DFT results

| Crystal | Symmetry | System | Theory | Remark | Result | measured |
|---|---|---|---|---|---|---|
| Zn8S5Se3 | R3m | neutral Se vacancy (site 3 of 3), 48-atom cell, from the pure elements | PET-MAD-S 1.6 (machine-learned potential) | - | defect formation energy 3.80 eV | - |
| SnCu₂BaSe₄ | No. 40 | vanadium replacing Sn, 1 of 4 replaced | HISS | doubtful | calculated largest E_g near the Fermi energy 1.337 eV | undoped SnCu2BaSe4 (Ama2): band gap = 1.72 eV (powder) |
| SnSi₅C₆ | No. 25 | neutral C monovacancy (V_{C}) (site 1 of 4), 72-atom simulation cell | DFT (LDA) | - | max. atomic spin moment m_s 0.000 μB | - |
| CoY₃(001) slab | No. 62 | d_slab = 12.3 Å | BEEF-vdW | - | calculated E_g 0.00 eV | bulk CoY3 (Pnma): band gap = 0 eV (a metal, no gap) |
| Ga5Al7 | C2/m | neutral Ga vacancy (next to 8 Al and 4 Ga), 36-atom cell, Al-rich | DFT-r2SCAN | doubtful | defect formation energy 0.38 eV | - |
| ordered PtSSe₀.₆Te₀.₄ | No. 156 | Bi replacing Se (Bi_{Se}) (site 1 of 3), 1 of 9 replaced | r2SCAN+D3(BJ) | - | lattice constant a 3.726 Å; c 25.22 Å; average nearest-neighbor distance at the 3-coordinate dopant site 2.715 Å; lattice volume change on a per-atom basis -0.166 % | - |
| Mg5YPt | Cmcm | Ni substituting for Pt, 1 in 6 | DFT-r2SCAN | - | substitution energy E_sub 2.16 eV | - |
| MoV(311) slab | No. 227 | d_slab = 11.0 Å | DFT-HSE06 | - | work function Φ 3.71 eV | - |
| ordered ZrI₂Br₀.₅Cl₀.₅ | No. 6 | - | DFT (LDA) | doubtful: it includes the strain energy of another functional's geometry | ΔE_mix vs. Amm2 ZrI₂Cl and Amm2 ZrI₂Br -0.103 meV atom⁻¹ | - |
| InPd₅ | No. 155 | Ag replacing Pd (Ag_{Pd}) (next to 2 In and 10 Pd), 1 of 20 replaced | HSE12 | doubtful | DOS within ~0.4 eV of E_F 0.318 states/eV per atom | - |
| Ga₂Cu₄ZrSc | No. 187 | - | DFT-PBEsol | - | cell volume per atom 14.8 Å3/atom | - |
| ordered Mg₀.₂₅Zn₀.₇₅Se₀.₇₅Te₀.₂₅ | No. 38 | neutral Mg monovacancy (V_{Mg}), 32-atom simulation cell, with respect to the elemental phases | DFT-HSE06 | doubtful: it includes the strain energy of another functional's geometry | defect formation energy 5.38 eV | - |
| Co2AlSiGe2 | P-4m2 | - | DFT-PBEsol | - | DOS within ~0.4 eV of E_F 0.585 states/eV per atom; ΔE_mix vs. P4/nmm CoSiGe and P4/nmm CoAlGe -5.956 meV atom⁻¹ | - |
| Cu₂NiMn(100) slab | No. 139 | d_slab = 5.3 Å | DFT-HSE06 | - | DOS within ~0.2 eV of E_F 0.287 states/eV per atom; DOS spin polarization near E_F -24.06 %; max. atomic spin moment m_s 4.323 μB | - |
| CuIr₄La₂P₃ | No. 115 | Ca replacing La (Ca_{La}), 1 of 6 replaced | r2SCAN-L | doubtful: it includes the strain energy of another functional's geometry | substitution energy E_sub 0.84 eV | - |
| Ga₄InN₂As₃(112̄0) slab | No. 160 | d_slab = 5.6 Å | DFT-r2SCAN | doubtful: the cell's symmetry or starting geometry may have kept it from a lower structure | electron affinity (EA) 4.39 eV | - |